First-principles data

VMnAlC [P3m1], P3m1 order with 33% unlike pairs by MACE-MPA-0 (machine-learned potential) → modulus of rigidity (Hill average) 98.58 GPa, isotropic Young's modulus in the Voigt–Reuss–Hill (VRH) scheme 246.7 GPa, highest Gamma-point phonon wavenumber of the calculated cell 551.4 cm-1, relative energy E_rel (reference: P-6m2 ordering) -11.98 meV/atom
Sc2Pd3Al3 [P-4m2] by MACE-MPA-0 (machine-learned potential) → modulus of rigidity (Hill average) 37.38 GPa, isotropic Young's modulus in the Voigt–Reuss–Hill (VRH) scheme 101.1 GPa, elastic constant C11 145.3 GPa, elastic constant C12 111.2 GPa, elastic constant C13 89.85 GPa, elastic constant C33 158.5 GPa
InGaS2 [R3m] by PET-MAD-S 1.6+D3(BJ) (machine-learned potential) → modulus of rigidity (Hill average) 20.27 GPa, isotropic Young's modulus in the Voigt–Reuss–Hill (VRH) scheme 51.22 GPa, elastic constant C11 96.89 GPa, elastic constant C12 31.24 GPa, elastic constant C13 13.14 GPa, elastic constant C33 45.34 GPa
half-Heusler HfPtGe [F-43m] by PET-MAD-S 1.6 (machine-learned potential) → modulus of rigidity (Hill average) 54.91 GPa, isotropic Young's modulus in the Voigt–Reuss–Hill (VRH) scheme 147.3 GPa, elastic constant C11 203.8 GPa, elastic constant C12 130.8 GPa, elastic constant C44 72.15 GPa, ν_VRH 0.342
AlN by DFT-PBEsol → modulus of rigidity (Hill average) 119.8 GPa, isotropic Young's modulus in the Voigt–Reuss–Hill (VRH) scheme 300.2 GPa, elastic constant C11 381.3 GPa, elastic constant C12 137.7 GPa, elastic constant C13 107.5 GPa; vs experiment: shear modulus = 135 GPa (isotropic average of measured elastic constants), Young's modulus = 350 GPa (hexagonal, ceramic, approximate), C11 = 410 GPa, C12 = 140 GPa (hexagonal, single crystal, extracted by fitting measured SAW data, surface acoustic wave velocities), C13 = 100 GPa
trigonal Hg2SSe [P3m1] by PET-OMat-S (machine-learned potential) → modulus of rigidity (Hill average) 14.64 GPa, isotropic Young's modulus in the Voigt–Reuss–Hill (VRH) scheme 39.60 GPa, elastic constant C11 64.23 GPa, elastic constant C12 37.28 GPa, elastic constant C13 30.57 GPa, elastic constant C33 77.11 GPa
cubic BiTe [Fm-3m] by GFN1-xTB (tight binding) → modulus of rigidity (Hill average) 18.30 GPa, isotropic Young's modulus in the Voigt–Reuss–Hill (VRH) scheme 51.71 GPa, ΔE (vs. P-3m1 phase) 172.2 meV/atom, ν_VRH 0.412
spinel Mg2VO4 by DFT (LDA) → modulus of rigidity (Hill average) 80.24 GPa, isotropic Young's modulus in the Voigt–Reuss–Hill (VRH) scheme 209.6 GPa, elastic constant C11 269.0 GPa, elastic constant C12 136.0 GPa, elastic constant C44 90.97 GPa, highest spin moment of any atom 0.920 Bohr magnetons
Ni4GeSi3 [R3] by SevenNet-0 (machine-learned potential) → modulus of rigidity (Hill average) 24.00 GPa, isotropic Young's modulus in the Voigt–Reuss–Hill (VRH) scheme 68.82 GPa, elastic constant C11 216.6 GPa, elastic constant C12 156.5 GPa, elastic constant C13 153.1 GPa, elastic constant C33 199.4 GPa
cubic SnSiO4 [F-43m] by revPBE → modulus of rigidity (Hill average) 15.13 GPa, isotropic Young's modulus in the Voigt–Reuss–Hill (VRH) scheme 43.11 GPa, elastic constant C11 104.8 GPa, elastic constant C12 89.70 GPa, elastic constant C44 24.05 GPa
trigonal Cd3S2Te [P3m1] by Stillinger-Weber (force field) → modulus of rigidity (Hill average) 30.13 GPa, isotropic Young's modulus in the Voigt–Reuss–Hill (VRH) scheme 76.02 GPa, elastic constant C11 92.76 GPa, elastic constant C12 32.50 GPa, elastic constant C13 31.18 GPa, elastic constant C33 103.1 GPa
orthorhombic AgTaO3 [Cmcm] by DFT-PBE → modulus of rigidity (Hill average) 12.39 GPa, isotropic Young's modulus in the Voigt–Reuss–Hill (VRH) scheme 34.80 GPa, ν_VRH 0.405, longitudinal wave velocity of the polycrystalline aggregate 3.511 km/s, transverse elastic wave velocity in the polycrystal 1.404 km/s
Sr3Hf2TaO9 [P-3m1] by SevenNet-0 (machine-learned potential) → modulus of rigidity (Hill average) 72.59 GPa, isotropic Young's modulus in the Voigt–Reuss–Hill (VRH) scheme 189.0 GPa, elastic constant C11 250.5 GPa, elastic constant C12 104.7 GPa, elastic constant C13 121.8 GPa, elastic constant C33 233.4 GPa
cubic Na2Cd3Se4 [P-43m] by PET-OMat-S (machine-learned potential) → modulus of rigidity (Hill average) 11.31 GPa, isotropic Young's modulus in the Voigt–Reuss–Hill (VRH) scheme 30.38 GPa, elastic constant C11 46.76 GPa, elastic constant C12 25.19 GPa, elastic constant C44 11.67 GPa
tetragonal Hg4SnSe5 [I4/mmm] by PET-OMat-S (machine-learned potential) → modulus of rigidity (Hill average) 18.27 GPa, isotropic Young's modulus in the Voigt–Reuss–Hill (VRH) scheme 48.94 GPa, elastic constant C11 76.03 GPa, elastic constant C12 39.96 GPa, elastic constant C13 39.12 GPa, elastic constant C33 69.12 GPa
beta-MoSi2 [P6222] by DFT-PBE → modulus of rigidity (Hill average) 150.0 GPa, isotropic Young's modulus in the Voigt–Reuss–Hill (VRH) scheme 362.6 GPa, elastic constant C11 406.6 GPa, elastic constant C12 73.37 GPa, elastic constant C13 124.1 GPa, elastic constant C33 415.4 GPa; vs experiment: MoSi2 (I4/mmm): Young's modulus = 407 GPa; MoSi2 (tetragonal, I4/mmm): shear modulus = 164.8 GPa (about 95% dense, 5.991 g/cc)
V6SnSb [Pm-3] by PET-OMat-S (machine-learned potential) → modulus of rigidity (Hill average) 46.83 GPa, isotropic Young's modulus in the Voigt–Reuss–Hill (VRH) scheme 127.5 GPa, elastic constant C11 226.2 GPa, elastic constant C12 116.7 GPa, elastic constant C44 42.18 GPa
wurtzite AlAs [P63mc] by DFT (LDA) → modulus of rigidity (Hill average) 41.54 GPa, isotropic Young's modulus in the Voigt–Reuss–Hill (VRH) scheme 105.1 GPa, elastic constant C11 135.7 GPa, elastic constant C12 50.35 GPa, elastic constant C13 35.90 GPa; vs experiment: AlAs (F-43m): shear modulus = 44 GPa, Young's modulus = 116 GPa
orthorhombic SiGe [Pmna] by Tersoff (force field) → modulus of rigidity (Hill average) 55.41 GPa, isotropic Young's modulus in the Voigt–Reuss–Hill (VRH) scheme 136.9 GPa
orthorhombic TiGeO4 [Cmmm] by MACE-MPA-0 (machine-learned potential) → modulus of rigidity (Hill average) 111.4 GPa, isotropic Young's modulus in the Voigt–Reuss–Hill (VRH) scheme 279.2 GPa, ν_VRH 0.253, longitudinal wave velocity of the polycrystalline aggregate 8.211 km/s, transverse elastic wave velocity in the polycrystal 4.720 km/s, θD from the mean sound velocity 719.4 K
rhombohedral BiIn2GaO6 [R3] by MACE-MPA-0+D3(BJ) (machine-learned potential) → modulus of rigidity (Hill average) 58.46 GPa, isotropic Young's modulus in the Voigt–Reuss–Hill (VRH) scheme 154.3 GPa, elastic constant C11 253.8 GPa, elastic constant C12 136.1 GPa, elastic constant C13 89.67 GPa, elastic constant C33 183.1 GPa
orthorhombic Mn2FePdNi12 [Pmmm] by PET-OMat-S (machine-learned potential) → modulus of rigidity (Hill average) 86.00 GPa, isotropic Young's modulus in the Voigt–Reuss–Hill (VRH) scheme 222.4 GPa
trigonal InAlP2 [P3m1] by DFT-PBE → modulus of rigidity (Hill average) 37.12 GPa, isotropic Young's modulus in the Voigt–Reuss–Hill (VRH) scheme 94.59 GPa, elastic constant C11 122.5 GPa, elastic constant C12 47.86 GPa, elastic constant C13 35.30 GPa
monoclinic TaW5N6 [Pm] by PET-OMat-S (machine-learned potential) → modulus of rigidity (Hill average) 146.9 GPa, isotropic Young's modulus in the Voigt–Reuss–Hill (VRH) scheme 387.6 GPa, ν_VRH 0.320, longitudinal wave velocity of the polycrystalline aggregate 5.953 km/s, transverse elastic wave velocity in the polycrystal 3.065 km/s, θD from the mean sound velocity 466.9 K